## Ge2TeSe (Pmc21)
DFT-LDA results
remark: doubtful: it includes the strain energy of another functional's geometry
ΔEf: -0.09 eV per atom

## Co6Cu (11-20) (R-3m), 4.9 Å film
SevenNet-l3i5 (machine-learned potential) results
specific surface energy: 2.51 J m⁻²

## permingeatite (Cu3SbSe4), Sb-site Si (Si_Sb), 1 in 4
SCAN results
remark: doubtful: it includes the strain energy of another functional's geometry
substitution energy E_sub: -0.99 eV

## C40 NbSi2 (P6422), (0001) surface, 8.8 Å film
DFT (PBEsol) results
average nearest-neighbor distance ⟨dNN⟩: 2.565 angstrom
slab thickness d between the centres of the outermost atoms: 6.606 angstrom
closest atom–atom distance: 2.541 angstrom

## WC-type molybdenum mononitride (11-20), 5.7 Å film
DFT (PBEsol) results
work function φ: 4.49 eV
expt.: MoN (phase not stated): work function = 5.33 eV (capacitor top electrode material)

## MoSSe (Cm), 2D sheet, 4 layers
DFT-LDA results
computed bandgap: 0.90 eV
expt.: MoSSe (P3m1): optical gap = 1.78 eV (film, 1 layer, 0 K, photoluminescence of the neutral exciton)

## hafnia, slab model of the (001) surface, about 10 Å thick
HSE06@PBE results
ionization potential: 7.09 eV

## BiSb3Se4Te2 (Pm), sheet, 2 layers
PBE+D3(BJ) results
cleaving energy: 0.42 J m⁻²

## CaCu2O3 (Pmmn)
DFT (PBE) results
unit-cell edge length a: 4.143 angstrom
b: 10.13 angstrom
lattice parameter c: 3.674 angstrom
expt.: a = 9.946, b = 4.079, c = 3.46 Å (on the paper's own axes)

## MoSeTe (P63mc), neutral Se-site vacancy (V_Se), 24-atom cell, from the pure elements
rev-vdW-DF2 results
defect formation energy: 3.30 eV

## Mg2CdZnO4 (110) (P4mm), 8.8 Å film
DFT (PBEsol) results
E_vac − E_CBM: 3.62 eV

## rock-salt CaTe (Fm-3m), (110) surface, 11.1 Å film
PET-OMat-S (machine-learned potential) results
specific surface energy: 0.61 J m⁻²

## In3P2Sb (100) (Imm2), 8.7 Å film
r²SCAN+rVV10 results
ionization potential: 5.23 eV

## delafossite CuRhO2 (R-3m), (10-10) surface, 4.5 Å film
MACE-MPA-0+D3(BJ) (machine-learned potential) results
specific surface energy: 1.32 J m⁻²

## InAlPSb (R3m), neutral In vacancy, 28-atom cell
DFT (PBEsol) results
remark: doubtful
net μ_spin per cell: 0.920 μB

## Ge2SSe (Pmc21), 2D sheet, 2 layers
optB86b-vdW results
remark: doubtful: it includes the strain energy of another functional's geometry
cleaving energy: 0.58 J m⁻²

## NiCu2 (Fm-3m), (111) surface, 6.3 Å film
DFT (PBE) results
remark: doubtful
work function φ: 4.52 eV

## gamma′-TaCo3, neutral Ta-site vacancy (V_Ta), 32-atom cell
DFT (PBEsol) results
mean outward NN displacement Δr around the defect: -0.100 angstrom
largest displacement magnitude among host-lattice atoms: 0.100 angstrom

## TaAl (P4/mmm)
DFT (PBE) results
mean density of states in a window of roughly ±0.2 eV centred on EF: 0.377 states/eV per atom
average Fermi velocity: 6.101 10⁵ m/s

## CdPtF6 (R-3), neutral Cd-on-Pt antisite, 32-atom cell
DFT (PBEsol) results
remark: doubtful: the moment doesn't fit the electron count, so bands are partly filled on this k-mesh
net μ_spin per cell: 1.407 μB
largest local magnetic moment (spin contribution): 0.124 μB

## HgZnSe2 (P63mc), (10-10) surface, 10.8 Å film
DFT (PBEsol) results
specific surface energy: 0.28 J m⁻²

## Ti2SiGe (P2/m), neutral Si-on-Ge antisite, 24-atom cell
DFT (PBE) results
mean outward NN displacement Δr around the defect: -0.026 angstrom
largest displacement magnitude among host-lattice atoms: 0.081 angstrom

## InCu3O2 (R-3m)
DFT (PBE) results
unit-cell edge length a: 5.937 angstrom
lattice parameter c: 9.816 angstrom

## indium(I) bromide (Cmcm), In-site Hg (Hg_In), 1 in 12
MACE-MPA-0 (machine-learned potential) results
remark: doubtful: it relaxed to a cell whose proportions differ from the given one's by over 8%
substitution energy E_sub: 0.60 eV